* tetragonal Fe6CoAl [P4/mmm, tetragonal]: EAM (force field) lowest q = 0 optical phonon frequency ν_opt (minus sign if imaginary) 122.9 1/cm
* hexagonal Au2Pb3 [P6_3/mmc, hexagonal]: PBEsol (remark: without LO-TO splitting) top zone-centre optical mode 112 1/cm
* orthorhombic cupric oxide (CuO) [Cmce, orthorhombic], -0.5% uniaxial strain along [100]: r2SCAN volume per atom 10.3 Å³ per atom; vs experimental value: unstrained CuO (C2/c): volume = 10.11 Å³/atom (diffraction)
* tetragonal Cu2Sn3ZnO6 [P4mm, tetragonal]: LDA DOS near E_F (about ±0.4 eV) 0.271 states/eV per atom
* tetragonal Sc5Pt4Li [P4/mmm, tetragonal], -2.4% biaxial strain in the (001) plane: r2SCAN DOS near E_F (about ±0.2 eV) 0.720 states/eV per atom, mean in-plane normal stress in the tension-positive convention -2.647 GPa
* Sn2Ge3Se2Te3 [R-3m]: PET-OMat-S (machine-learned potential) lowest q = 0 optical phonon frequency ν_opt (minus sign if imaginary) -96.18 1/cm
* rhombohedral LiScTi2O6 [R3, rhombohedral]: HSE06 volume per atom 10.4 Å³ per atom
* orthorhombic ordered AlP0.25As0.75 [Amm2, orthorhombic], on the lattice of Ga4PAs3: r2SCAN Debye temperature (elastic) 437.3 K
* tetragonal CsVSb [P4/nmm, tetragonal]: PBEsol DOS near E_F (about ±0.2 eV) 1.122 states/eV per atom, largest local spin magnetic moment μ_spin 0.697 Bohr magnetons
* monoclinic La2NiPtO6 [C2/m, monoclinic], spins up-up-down: r2SCAN largest local spin magnetic moment μ_spin 1.578 Bohr magnetons, energy relative to the FM-initialized state -5.502 meV per Ni atom
* cubic TiNi3 [Fm-3m, cubic]: LDA (remark: without LO-TO splitting) top zone-centre optical mode 255 1/cm
* tetragonal Cu2CdSiS4 [I-42m, tetragonal]: PET-OMAD-S (machine-learned potential) C44 39.68 GPa, Poisson's ratio (Hill) 0.342, speed of sound (longitudinal, polycrystalline) 5.235 km s⁻¹, aggregate shear-wave velocity V_S 2.567 km s⁻¹, Debye temperature (elastic) 323.7 K
* In3GaAs2Sb2 [Amm2], -1% biaxial strain in the (010) plane: PBEsol energy difference ΔE with respect to the unstrained lattice 1.881 meV per atom, mean in-plane normal stress in the tension-positive convention -0.986 GPa
* tetragonal Ge2SiN4 [I-42d, tetragonal], -1% uniaxial strain along [001]: GW (G0W0@r2SCAN) computed smallest valence-to-conduction band gap at the same k-point 4.678 eV, median photon energy of the optical transitions 11.02 eV
* tetragonal Hg8Ge [I4/mmm, tetragonal], on the lattice of Au8Ge: PBEsol (remark: doubtful) DOS near E_F (about ±0.2 eV) 0.261 states/eV per atom
* hexagonal CsPbSb [P6_3mc, hexagonal]: MACE-MPA-0 (machine-learned potential) formation energy from the elements -0.32 eV/atom
* Al3B2Sb3As2 [R3m]: HSE06 (remark: doubtful: it includes the strain energy of another functional's geometry) formation energy from the elements 0.07 eV/atom
* tetragonal ordered Ge0.9Si0.1 [I-4, tetragonal]: PET-OMAD-S (machine-learned potential) (remark: without LO-TO splitting) top zone-centre optical mode 370 1/cm
* monoclinic bismuth telluride (Bi2Te3) [C2/m, monoclinic], at 1 GPa: r2SCAN+D3(BJ) DOS near E_F (about ±0.2 eV) 0.035 states/eV per atom
* orthorhombic Ta2RuPt [Cmmm, orthorhombic], on the lattice of V2RuPt: OFR2 DOS near E_F (about ±0.4 eV) 0.508 states/eV per atom
* monoclinic C18H8S4 [P2_1/c, monoclinic]: SevenNet-0+D3(BJ) (machine-learned potential) volume per atom 11.2 Å³ per atom; vs experimental value: volume = 11.50 Å³/atom (296 K, diffraction)
* monoclinic YScGe2O7 [C2, monoclinic]: HSEsol computed bandgap 5.79 eV
* tetragonal carbon diselenide (CSe2) [P4_2/mnm, tetragonal]: HSE06+D3 (remark: doubtful) reciprocal of the direction-averaged inverse hole effective mass 0.958 m_e
* CaMgTi4O10 [Amm2], +1% uniaxial strain along [001], other dimensions held: PBEsol reciprocal of the direction-averaged inverse hole effective mass 2.194 m_e, energy difference ΔE with respect to the unstrained lattice 0.501 meV per atom, applied uniaxial stress (σ > 0 for tension) 1.152 GPa